crystal & symmetry & case & theory & calculated direct band gap [eV] & measured \\
\hline
lanthanum scandium oxide & P3m1, no. 156 & - & HSE06 & 5.260 & LaScO3 (Pnma): band gap = 6.0 eV (onset of optical conductivity) \\
YGe₂SbTe₅ & P3m1, no. 156 & (0001) in-plane biaxial strain of +1.5% & LDA & 0.515 & - \\
WZ indium monoarsenide & - & - & r²SCAN+D4 & 0.180 & InAs (wurtzite, P63mc): band gap = 0.44 eV (nanostructure, 300 K, polarized photocurrent spectroscopy) \\
carborundum & R3̄m, no. 166 & +1.6% strain applied along the [112̄0] axis & WC & 1.741 & unstrained SiC (3C, F-43m): smallest direct gap = 6.0 eV (298 K) \\
AuInP₂O₆ & C2, no. 5 & - & PBE0@PBE & 2.630 & - \\
Zn₆S₂Se₃Te & P3m1, no. 156 & +3% shear deformation between [0001] and [11̄00] & HSE06@PBE & 1.158 & - \\
AlIn₇P₂As₆ & Pm, no. 6 & at 2 GPa & r²SCAN+D4 & 0.547 & - \\
Sc3AlN4 & Pm & - & HSE06 & 2.834 & - \\
aluminum orthoniobate & Cmmm, no. 65 & (001) in-plane biaxial strain of +1% & GW (G0W0 from PBEsol) & 2.943 & - \\
ZrMg₄N₄ & P4̄3m, no. 215 & - & GW (G0W0 from PBE) & 3.852 & - \\
ZrSrO₂I₂ & P4mm, no. 99 & - & LDA & 2.030 & - \\
YScO₃ & P3m1, no. 156 & at 10 GPa & GW (G0W0 from PBE) & 6.233 & - \\